DFT results

Task: estimate the r2SCAN meta-GGA result for Al3 La2 O9 Sr1 (space group #123).
Answer: volume 10.9 Å³ per atom

Q: What does r2SCAN meta-GGA give for Cd5 In9 Ni21 Sb7 (space group #143)?
A: The density is 9.47 g/cm³, the energy above competing phases is 184 meV/atom, the cohesive energy is 3.40 eV/atom and the states at Fermi level is 0.33 per eV per atom.

Task: estimate the r2SCAN meta-GGA result for N2 Si2 Zn1 (space group #164).
Answer: density 3.71 g/cm³, energy above competing phases 423 meV/atom and cohesive energy 4.55 eV/atom

Task: estimate the the study of a defect (r2SCAN, along one configuration coordinate) result for the Ni_Cu defect in Cu2 Se1 Si1 Te2 (space group #36).
Answer: room-temperature width of the acceptor's emission band 0.16 eV

Q: What does r2SCAN meta-GGA give for Cu1 Rb2 Te4 V1 (space group #70)?
A: The electronic permittivity by r2SCAN is 7.16.

Q: What does r2SCAN meta-GGA give for N6 Sn1 Sr7 (space group #60)?
A: The density is 4.92 g/cm³, the energy above competing phases is 28 meV/atom and the cohesive energy is 3.87 eV/atom.

Task: estimate the r2SCAN meta-GGA result for Ac1 O3 Ru1 (space group #62).
Answer: density 9.54 g/cm³, energy above competing phases 54 meV/atom, cohesive energy 6.04 eV/atom and states at Fermi level 0.45 per eV per atom

Task: estimate the r2SCAN meta-GGA result for Zr24N31 (space group Pm).
Answer: volume 12.5 Å³ per atom

Q: What does r2SCAN meta-GGA give for Gd1 N4 P1 Si1 (space group #82) (remark: the magnetic order is undecided)?
A: The net magnetic moment is 1.00 μB per atom.

Task: estimate the r2SCAN meta-GGA result for O1 Sc2 Si1 Sm2 Sn1 (space group #12) (remark: 4f moments left out).
Answer: largest atomic moment 0.19 μB, magnetisation 0.12 T, size of the spin polarisation at Fermi level 0.00 % and lead of parallel spins over the best other order 5 meV per magnetic atom

Q: What does r2SCAN meta-GGA give for Co4 Ge1 P3 (space group #11)?
A: The formation energy is -0.44 eV per atom.

Task: estimate the rev-vdW-DF2 result for Si2ON2 (space group R-3m).
Answer: formation energy -1.57 eV per atom
Experimentally, Si2ON2 (sinoite, Cmc21) has a formation enthalpy of -925 kJ/mol, or -1.917 eV/atom (298.15 K).

Q: What does r2SCAN+rVV10 give for ordered Cs₀.₂₅Rb₀.₇₅CdCl₃ (space group #6)?
A: The volume is 27.6 Å³ per atom.

Q: What does r2SCAN meta-GGA give for CuMnSe2 (space group I-42d)?
A: The density is 5.17 g/cm³, the energy above competing phases is 29 meV/atom, the cohesive energy is 3.59 eV/atom and the states at Fermi level is 0.44 per eV per atom.

Task: estimate the r2SCAN meta-GGA result for the (202̄5) surface of Ag2 As4 Na1 Si6 Y7 (space group #160).
Answer: surface energy 0.92 J/m²

Q: What does DFT (PBEsol) give for Co2 Mg2 Ni1 Si1 (space group #63)?
A: The bulk modulus is 142 GPa.

Q: What does r2SCAN meta-GGA give for Bi14 Cs1 N14 Zr21 (space group #148)?
A: The volume is 22.9 Å³ per atom.

Task: estimate the r2SCAN meta-GGA result for GdAg9Au17 (space group Cm).
Answer: density 15.45 g/cm³, energy above competing phases 37 meV/atom, cohesive energy 3.39 eV/atom and states at Fermi level 0.29 per eV per atom

Q: What does r2SCAN meta-GGA give for H9 Pd3 Y2 (space group #191)?
A: The density is 4.26 g/cm³, the energy above competing phases is 151 meV/atom, the cohesive energy is 3.30 eV/atom and the states at Fermi level is 0.17 per eV per atom.

Task: estimate the G₀W₀@r2SCAN, before the exciton result for YAG (Y₃Al₅O₁₂) (space group #230).
Answer: theoretical band gap by G0W0, before the exciton 7.42 eV

Q: What does r2SCAN+rVV10 give for the (103) surface of stannite Cu₂CdSiTe₄?
A: The surface energy is 0.54 J/m².

Task: estimate the r2SCAN+rVV10 result for BaAl2Si4S12 (space group P4/mcc).
Answer: formation energy -1.09 eV per atom

Task: estimate the r2SCAN+rVV10 result for CsBa4Ag4 (space group Pmmn).
Answer: volume 42.0 Å³ per atom

Task: estimate the HSEsol result for ordered Mg₀.₉₃₇₅Zn₀.₀₆₂₅GeSb₁.₉₃₇₅P₀.₀₆₂₅ (space group #1).
Answer: formation energy -0.11 eV per atom

Task: estimate the DD-RSH-CAM with spin-orbit coupling result for Sr2Cd2P2Se (space group R-3m).
Answer: theoretical excess of the least direct gap over the band gap by DD-RSH-CAM 0.00 eV

Q: What does HSE06+D3 give for SrCaPI (space group R3m)?
A: The theoretical least direct gap is 2.43 eV, the theoretical band gap with spin-orbit coupling is 2.16 eV, the density is 3.92 g/cm³ and the energy above competing phases is 6 meV/atom.

Task: estimate the r2SCAN+rVV10 result for Rb1 Te3 Y2 (space group #194) (remark: the magnetic order is undecided).
Answer: largest atomic moment 0.08 μB, magnetisation 0.02 T, size of the spin polarisation at Fermi level 17 % and lead of parallel spins over the best other order 3 meV per magnetic atom

Q: What does r2SCAN meta-GGA give for the (001) surface of Ir8 Na1 O48 Sr15 Ta8 (space group #82)?
A: The surface energy is 1.42 J/m².

Q: What does r2SCAN meta-GGA give for ε-Cu₃Sn (space group #63)?
A: The shear modulus is 47 GPa and the Young's modulus is 126 GPa.
In experiments on Cu3Sn (Pmmn), the shear modulus is 41.69 GPa (293 K, from Young's modulus and Poisson's ratio measured in compression). In experiments on Cu3Sn (phase not stated), the Young's modulus is 134 GPa.

Q: What does r2SCAN meta-GGA give for the (331) surface of HfTaRu2 (space group Fm-3m)?
A: The surface energy is 2.32 J/m².

Task: estimate the r2SCAN meta-GGA result for Ni1 Pt4 (space group #12).
Answer: volume 14.6 Å³ per atom

Task: estimate the r2SCAN+rVV10 result for Ag3 As1 Se3 W1 (space group #160).
Answer: formation energy -0.06 eV per atom